Simulation summary

## Ba4AgAuO6 [Cmcm]
vdW-DF3-opt1 results
theoretical largest eigenvalue gap in the neighborhood of the Fermi level: 1.964 eV
theoretical energy of the lowest unoccupied state relative to the highest occupied state: 1.964 eV

## monoclinic yttrium disulfide [C2/m], Hf substituting for Y, 1 of 8 replaced
DFT (r2SCAN) results
theoretical largest eigenvalue gap in the neighborhood of the Fermi level: 1.910 eV
theoretical energy of the lowest unoccupied state relative to the highest occupied state: 0.000 eV

## tetragonal CdZn₃Se₄ [P4̄m2]
GW (G0W0 from HSE06) results
theoretical largest eigenvalue gap in the neighborhood of the Fermi level: 2.341 eV
theoretical energy of the lowest unoccupied state relative to the highest occupied state: 2.341 eV
observed: CdZn3Se4 (alloy, F-43m): band gap 2.46 eV (film, 15 K, photoluminescence)

## monoclinic Mg₂GeSi₂O₈ [C2/m], neutral Ge antisite on the Si site, supercell of 26 atoms
hybrid DFT (HSE06) results
theoretical largest eigenvalue gap in the neighborhood of the Fermi level: 4.892 eV
theoretical energy of the lowest unoccupied state relative to the highest occupied state: 4.892 eV